Formula; Space group; Case; Theory; Remark; Result; measured
calcium silver oxide Ca3AgO; Pm-3m, #221; -; DFT (r2SCAN); -; cell volume per atom 22.2 Å^3/atom; -
K4Nb20WO55; P4/m; -; hybrid DFT (HSE06); -; theoretical direct gap Eg^dir 2.79 eV; -
B2TeF6; P41, #76; -; r2SCAN+rVV10; -; formation energy from the elements -2.63 eV/atom; -
intermetallic Mn2RhAu; P4/nmm, #129; -; DFT (r2SCAN); -; magnetization M 0.00 μB per atom; -
intermetallic K3Pd8Hg; P63/mmc, #194; -; DFT (r2SCAN); -; cell volume per atom 19.8 Å^3/atom; -
tungsten rhenium silicide W7ReSi4; P4mm, #99; (001) slab; DFT (r2SCAN); -; E_ads of H2O (r2SCAN) -0.52 eV; -
bismuth selenide Bi2Se3; C2/c, #15; -; rev-vdW-DF2; -; magnetization M 0.00 μB per atom; -
K2Ca2YCu4Sn4; R-3m; -; r2SCAN+rVV10; -; "mass density 4.47 g/cm3; cohesive energy (E_coh) 3.52 eV/atom; total DOS at the Fermi energy 0.628 per eV per atom"; -
Rb2PtSe2; Immm; -; r2SCAN+rVV10; -; formation energy from the elements -1.06 eV/atom; -
Ge3Si5B20; P1, #1; -; DFT (r2SCAN); -; cell volume per atom 10.7 Å^3/atom; -
Sr2BeAs2; Pmmn; -; r2SCAN+rVV10; -; magnetization M 0.00 μB per atom; -
potassium magnesium hydride K2MgH4; Pnma, #62; -; HSEsol; -; cell volume per atom 17.8 Å^3/atom; K2MgH4 (I4/mmm): volume = 15.82 Å³/atom (diffraction)
(001) Lu2Zn6Th2O6S7 surface; P-4m2, #115; -; DFT (r2SCAN); -; surface energy σ 0.74 J/m^2; -
thallium ruthenium oxide TlRu2O6; Fd-3m, #227; -; DFT (r2SCAN); with spin-orbit coupling; energy relative to competing phases 94 meV per atom; -
scandium iridium bromide Sc7IrBr12; R-3, #148; (11-20) slab; DFT (r2SCAN); -; E_ads of CO (r2SCAN) -0.58 eV; -
K2MnBAsO6; P21, #4; V_O^0; r2SCAN+U; -; change in net magnetic moment per vacancy 0.00 μ_B; -